Relaxed structures from a DFT study of InP (F-43m) with Tl on 3.12% of the In sites (6.1×10²⁰ cm⁻³); periodic array of neutral dopants, at the undoped r2SCAN+rVV10 lattice

They can include metastable forms, forms that only their symmetry keeps from distorting, and reference structures, such as a clean host or a free molecule. Many lattices were held, and may come from another functional.

A doped cell (31 In, 32 P and 1 Tl atoms), relaxed in r2SCAN on the undoped crystal's lattice:
64
Lattice="11.7714 0 0 0 11.7714 0 0 0 11.7714" pbc="T T T"
In 2.948 2.948 0
In 8.82 2.948 0.004
In 5.882 5.882 0
In 11.769 5.884 0.003
In 2.949 8.819 0.006
In 8.819 8.819 0.002
Tl 0 11.769 0.003
In 5.885 11.769 0.003
P 1.495 1.496 1.5
P 7.356 1.469 1.475
P 4.416 4.416 1.475
P 10.298 4.413 1.475
P 7.35 7.35 1.475
P 1.469 7.355 1.476
P 4.414 10.298 1.475
P 10.274 10.273 1.499
In 5.885 2.942 2.945
In 2.942 5.884 2.945
In 8.826 5.884 2.945
In 5.885 8.827 2.946
In 11.768 2.948 2.953
In 11.77 8.819 2.954
In 2.948 11.768 2.953
In 8.82 11.769 2.953
P 4.417 1.472 4.419
P 10.297 1.469 4.417
P 1.472 4.415 4.42
P 7.356 4.413 4.416
P 10.297 7.35 4.422
P 4.413 7.355 4.416
P 1.47 10.298 4.417
P 7.351 10.297 4.423
In 5.882 -0.001 5.89
In 2.942 2.941 5.889
In 8.827 2.943 5.888
In 0.001 5.882 5.89
In 5.885 5.884 5.888
In 2.943 8.826 5.887
In 8.827 8.826 5.888
In 11.769 11.769 5.887
P 1.47 1.469 7.359
P 7.353 1.472 7.355
P 4.413 4.413 7.359
P 10.297 4.416 7.357
P 1.473 7.352 7.356
P 7.356 7.355 7.36
P 4.416 10.296 7.357
P 10.298 10.298 7.359
In 2.947 0 8.826
In 0 2.947 8.825
In 5.883 2.941 8.83
In 2.942 5.883 8.831
In 8.827 5.885 8.831
In 5.885 8.827 8.831
In 11.769 8.82 8.824
In 8.82 11.769 8.823
P 4.414 1.47 10.303
P 10.273 1.494 10.278
P 1.47 4.414 10.302
P 7.352 4.415 10.3
P 4.416 7.353 10.3
P 10.297 7.355 10.303
P 1.496 10.271 10.278
P 7.356 10.298 10.302
